* tetragonal Zr2Cu2In in #136: r2SCAN (remark: the magnetic order is undecided) net magnetic moment μ 0.16 Bohr magnetons per atom
* orthorhombic ordered MgTe0.75S0.25 in #25: r²SCAN+rVV10 bulk modulus B0 43 GPa
* rhombohedral CaCu3S3 (11-26) in #148: r2SCAN specific surface energy 0.48 J/m^2
* tetragonal Sr2BeN2 in #139: r2SCAN volume per atom 17.2 Å3/atom
* monoclinic Ba16HfSn7O32 in #12: r²SCANh volume per atom 16.3 Å3/atom
* hexagonal Co2Ta9S6 in #189: r²SCAN+rVV10 bulk modulus B0 142 GPa
* tetragonal CaMn2Ge2 (103) in #139: r2SCAN work function Φ 4.01 eV
* murdochite-type Ni6MnO8 (210) in #225: PBEsol (remark: may be polar) specific surface energy 1.30 J/m^2
* tetragonal AgZnInSe3 (001) in #122: r²SCAN+rVV10 specific surface energy 0.57 J/m^2
* monoclinic Zn4Fe4CrRh3O16 in #12: HSE06 volume per atom 10.7 Å3/atom
* cubic CoPd3 in #221: r2SCAN lowest antisite pair formation energy -0.23 eV
* rhombohedral K2Mn3I8 in #166: r²SCAN+U+rVV10 bulk modulus B0 17 GPa
* trigonal LuCuS2 in #156: r2SCAN volume per atom 19.4 Å3/atom; vs experiment: LuCuS2 (Pnma): volume = 20.06 Å³/atom (diffraction)
* tetragonal Ti2WIn in #123: r2SCAN bulk modulus B0 145 GPa
* tetragonal ordered Ga0.5Al0.5P in #115: r2SCAN crystal density 3.23 g cm⁻³, energy relative to the most stable decomposition products 4 meV per atom, cohesive energy Ec 3.93 eV/atom
* tetragonal Zr6CN2 (111) in #136: r2SCAN specific surface energy 2.28 J/m^2
* chalcopyrite Ga0.5Al0.5As: r²SCAN+rVV10 formation energy from the elements -0.52 eV/atom
* NaNiIO6 in P312: r²SCAN+U bulk modulus B0 70 GPa
* cubic ordered InAs0.75P0.25 in #215, Li interstitial defect: r²SCAN+rVV10 ΔV_rel(Li_i) 16.3 Å³, change in total magnetization of the cell upon insertion of one Li atom 0.00 μB
* Zn2Ge2SbP3 in C2: HSE06 with spin-orbit coupling where it matters, at 300 K hole density-of-states effective mass (HSE06) 0.49 m₀
* cubic La4Au2O in #227: r2SCAN volume per atom 25.8 Å3/atom
* tetragonal ordered AgIn0.125Al0.875Te2 in #82: Slack's formula on r²SCAN's elastic constants lattice thermal conductivity at 300 K from the Slack model 0.5 W/(m K)
* orthorhombic palladium disulfide: optB86b-vdW crystal density 4.95 g cm⁻³, energy relative to the most stable decomposition products -26 meV per atom, DOS at EF 0.07 per eV per atom; vs experiment: density = 4.75 g/cm³
* ZnCoFe4O8 in F-43m: r2SCAN crystal density 5.31 g cm⁻³, energy relative to the most stable decomposition products 38 meV per atom, cohesive energy Ec 4.97 eV/atom
* hexagonal ZrBeB in #187: r2SCAN volume per atom 11.8 Å3/atom
* rhombohedral ScTi2N2 in #166: r2SCAN volume per atom 12.0 Å3/atom
* Y31HfAg32 in Im-3m: r2SCAN shear modulus μ 30 GPa, Young's modulus of elasticity 80 GPa
* rhombohedral Ho2SiI2 in #166: HSE06 (remark: 4f levels left out) calculated min. direct gap 0.86 eV
* zircon-type LuVO4 in I41/amd: the study of doping limits (r²SCAN, against HSE06's band edges) n-type pinning energy below the CBM -0.85 eV, EF − EV at the p-type doping limit 0.91 eV
* rhombohedral Ca2Pd3Al in #166: r2SCAN volume per atom 18.9 Å3/atom
* rhombohedral Ba2PtCu in #160: r²SCAN+rVV10 volume per atom 35.9 Å3/atom
* tetragonal ordered Zr1.5Ti0.5Cu (103) in #99: r2SCAN specific surface energy 1.81 J/m^2